orthorhombic LaTaO4 (lanthanum tantalate) (space group Cmcm) | PBE | volumetric mass density: 7.27 g/cm³ | energy relative to competing phases: 29 meV atom⁻¹ | atomization energy per atom: 7.35 eV atom⁻¹
orthorhombic Mn4P2Se (space group Pmmn) | r²SCAN | heat of formation: -0.62 eV atom⁻¹
rhombohedral CaBi2SeS3 (space group R3m) | HSE06+D3 | heat of formation: -0.98 eV atom⁻¹
monoclinic Pb(OH)2·H2O (space group P2_1) | r2SCAN+rVV10 | volumetric mass density: 5.31 g/cm³ | atomization energy per atom: 3.73 eV atom⁻¹
monoclinic Li15Lu16AuO32 (lithium lutetium gold oxide) (space group Cm) | HSE06 | heat of formation: -2.96 eV atom⁻¹
BaCu2P4 (space group I4/mmm) | r²SCAN | heat of formation: -0.54 eV atom⁻¹
monoclinic AgCuS (silver copper sulfide) (space group P2_1/m) | r²SCAN | heat of formation: -0.10 eV atom⁻¹
cubic GdPt intermetallic (space group Fm-3m) | PBE | largest local moment: 6.93 μB | saturation magnetization: 0.00 T | magnitude of the spin polarisation of the Fermi-level density of states: 0.0 % | FM stabilisation energy against the most favourable competing order: -5 meV per magnetic atom; vs experiment: GdPt (Pnma): saturation moment per atom 3.35 μB (polycrystal, 4.2 K, spontaneous magnetization)
monoclinic CuMnMoO5 (copper manganese molybdenum oxide) (space group C2/c) | r2SCAN+U | calculated lowest direct bandgap: 0.91 eV
trigonal Li7Mn3N6 (lithium manganese nitride) (space group P-31m) | r²SCAN (remark: the magnetic order is undecided) | magnetization M: 0.00 Bohr magnetons per atom
monoclinic GaI2Br (space group P2_1/c) | HSE06 | calculated lowest direct bandgap: 3.43 eV
trigonal CsPd3Se3S (space group P3m1) | r²SCAN | cell volume per atom: 28.9 Å³ per atom
orthorhombic K2Na3Cd5O5F5 (space group Pmm2) | HSE06 | calculated lowest direct bandgap: 1.61 eV
tetragonal LaIr4B4 (lanthanum iridium boride) (space group P4_2/n), spin-paired calculation | PBE | modulus of elasticity in shear: 86 GPa | Young's modulus of elasticity: 229 GPa
cubic NaBa2IO6 (space group Fm-3m) | r2SCAN+rVV10 | heat of formation: -2.08 eV atom⁻¹
monoclinic bismuth manganite (space group C2/c) | PBE | magnetization M: 0.80 Bohr magnetons per atom; vs experiment: saturation moment per atom 0.72 μB (monoclinic perovskite)
cubic NbTc3 intermetallic (space group Fm-3m) | r²SCAN | heat of formation: -0.02 eV atom⁻¹
monoclinic NaLi4Mg(BO3)(CO3)2 (space group Pm), spin-paired calculation | HSE06 | heat of formation: -2.12 eV atom⁻¹
orthorhombic SrSnS3 (strontium tin sulfide) (space group Pnma) | r2SCAN+rVV10 | volumetric mass density: 4.45 g/cm³ | energy relative to competing phases: -23 meV atom⁻¹ | atomization energy per atom: 4.27 eV atom⁻¹
triclinic K5Ag3F12 (potassium silver fluoride) (space group P-1) | r²SCAN | heat of formation: -2.19 eV atom⁻¹
Tl2Cu2HfSe4 (space group P42/mcm) | r2SCAN+rVV10 | magnetization M: 0.00 Bohr magnetons per atom
hexagonal CeB2 (cerium boride) (space group P6/mmm) | PBE | magnetization M: 0.00 Bohr magnetons per atom
CaFe3O4 (space group P42/mmc) | PBE | cell volume per atom: 10.9 Å³ per atom
LiZnMn2Te4 (space group I-4) | PBE | cell volume per atom: 30.4 Å³ per atom
rhombohedral PdCrF6 (palladium chromium fluoride) (space group R-3) | r2SCAN+U | largest local moment: 2.28 μB | saturation magnetization: 0.00 T
tetragonal MnFeGe4 (manganese iron germanide) (space group P4/nbm) | r²SCAN | volumetric mass density: 7.47 g/cm³ | energy relative to competing phases: 153 meV atom⁻¹ | atomization energy per atom: 3.83 eV atom⁻¹ | N(EF): 0.35 per eV per atom
hexagonal YFe2 intermetallic (space group P6_3/mmc) | r²SCAN | volumetric mass density: 6.59 g/cm³ | atomization energy per atom: 4.44 eV atom⁻¹ | N(EF): 0.989 per eV per atom
orthorhombic LuPaPt2 intermetallic (space group Amm2) | r²SCAN | volumetric mass density: 15.42 g/cm³ | energy relative to competing phases: -43 meV atom⁻¹ | atomization energy per atom: 6.75 eV atom⁻¹ | N(EF): 0.72 per eV per atom
Li3AlF6 (space group R3) | PBE | volumetric mass density: 2.75 g/cm³ | energy relative to competing phases: 12 meV atom⁻¹ | atomization energy per atom: 4.73 eV atom⁻¹
rhombohedral AuIrS2 (gold iridium sulfide) (space group R-3m) | vdW-DF3-opt2 | magnetization M: 0.00 Bohr magnetons per atom
monoclinic AgCrS2 (silver chromium disulfide) (space group C2/m) | PBE | heat of formation: -0.52 eV atom⁻¹
tetragonal Ni7Rh4H4 (nickel rhodium hydride) (space group I4/mmm) | r²SCAN (remark: the magnetic order is undecided) | largest local moment: 1.01 μB | saturation magnetization: 0.56 T | magnitude of the spin polarisation of the Fermi-level density of states: 49 % | FM stabilisation energy against the most favourable competing order: 0.0 meV per magnetic atom